DFT results

r2SCAN run on NdYB2N4 in C2 finished: shear modulus μ = 74 GPa, tensile modulus = 193 GPa
r2SCAN run on NaCuO2 (sodium cuprate(III)) in Cmcm, (110) slab finished: surface formation energy = 0.29 J m-2
HSE06 run on ordered Ga0.75Al1.25O3 in C2/m finished: calculated band gap = 4.62 eV
PBEsol run on CuAg17Zn12Al6 intermetallic in Pm finished: shear modulus μ = 31 GPa, tensile modulus = 85 GPa
r²SCAN+rVV10 run on KLaS2 (potassium lanthanum sulfide) in R-3m, (10-14) slab finished: surface formation energy = 0.51 J m-2
r2SCAN run on La2Si2O7 in C2/m finished: electronic part of the relative permittivity at the r²SCAN level = 3.18
NEVPT2 run on ilmenite-type zinc metagermanate, ion: Ni2+, site: Zn finished: Ni²⁺ ³T_2 absorption band energy = 0.92 eV, ³T1(F) crystal-field transition energy of divalent nickel = 1.57 eV, energy of the ³T_1(³P) absorption band of Ni²⁺ = 3.20 eV
HSE06 run on K2PtSb2 in Cmcm finished: calculated band gap = 0.90 eV
r²SCAN+rVV10 run on AgCuZnSnO4 in I-4 finished: cell volume per atom = 13.7 Å³ per atom
r2SCAN run on Pd3AsSe2S3 in P212121 finished: shear modulus μ = 30 GPa, tensile modulus = 77 GPa
r2SCAN run on CsZr4N5 (cesium zirconium nitride) in R-3m, (0001) slab finished: work function = 2.18 eV
G0W0 with spin-orbit coupling run on Sb2SeS2 in C2/m finished: calculated band gap = 1.70 eV [expt.: Sb2SeS2 (alloy, Pnma): band gap = 1.42 eV (film, optical transmission)]
r2SCAN run on Re2RuN (rhenium ruthenium nitride) in P-6m2, (0001) slab finished: work function = 5.73 eV
r2SCAN run on Dy5Mo(BO3)6 in P-1, (11-1) surface, on: cation finished: cation-site H2O adsorption energy = -1.38 eV, cation-site NH3 adsorption energy = -1.59 eV, cation-site adsorption energy of H2O relative to that of NH3 = 0.21 eV
an optimally tuned hybrid with spin-orbit coupling run on CsSbSe2 in P-1 finished: calculated band gap = 2.74 eV
r²SCAN+rVV10 run on GaVI2Br in Pnma finished: calculated band gap = 1.71 eV
PBEsol run on PaSnGe (protactinium tin germanide) in Cmcm finished: calculated density = 10.31 g/cm³, formation energy ΔEcp relative to the most competing phases = 65 meV per atom, electronic density of states at the Fermi level N(EF) = 1.37 per eV per atom
HSE06 run on Ca3AuV12O32 (calcium gold vanadium oxide) in P1 finished: calculated density = 3.62 g/cm³, formation energy ΔEcp relative to the most competing phases = 66 meV per atom
HSE06 run on BaCdSiTe4 in Ama2 finished: calculated minimum direct band gap = 1.64 eV, calculated band gap with SOC = 1.36 eV
r²SCAN+rVV10 run on Ag4TeO5 in C2/c finished: net magnetization = 0.00 μB per atom
r²SCAN+rVV10 run on CsMgAlS3 (cesium magnesium aluminum sulfide) in C2221 finished: cell volume per atom = 27.9 Å³ per atom
HSE06+D3 run on (NH4)8(ClO4)(IO4)7 in C2 finished: cell volume per atom = 11.0 Å³ per atom
r²SCAN (on a learned potential's structures, which DFT didn't relax again where its forces were small, with any size correction from that potential's own relaxations) run on Zr7C6 (zirconium carbide) in R-3, ion: Cu, by: interstitial, directions: 1 finished: interstitial Cu migration barrier along the lowest-energy path = 4.22 eV
r2SCAN run on NASICON Na4Zr2Si3O12 finished: cell volume per atom = 12.9 Å³ per atom [expt.: volume = 12.87 Å³/atom (diffraction)]
r2SCAN run on Co2Ni3Sb (cobalt nickel antimonide) in P63/m finished: formation energy = 0.01 eV per atom
r2SCAN run on TiNbCuZnGa4 in P4/mmm finished: formation energy = -0.36 eV per atom
r²SCAN+U run on NiTeO3 (nickel tellurite) in Pbca finished: net magnetization = 0.00 μB per atom
DD-RSH-CAM with spin-orbit coupling run on Sr3SiO5 (tristrontium silicate) in I4/mcm finished: calculated lowest direct band-to-band transition energy minus band gap in DD-RSH-CAM = 0.02 eV
r²SCAN+U run on KCu2ScAl2Si2O12 in P-1 finished: formation energy = -2.57 eV per atom
r²SCAN+U run on Mg3Ge3V2O12 in R3 finished: cell volume per atom = 9.8 Å³ per atom
HSE06 run on EuHg7GaP15 (europium mercury gallium phosphide) in Cm finished: calculated band gap = 0.00 eV
HSE06 run on BiAlF6 (bismuth aluminum fluoride) in R-3 finished: calculated minimum direct band gap = 7.20 eV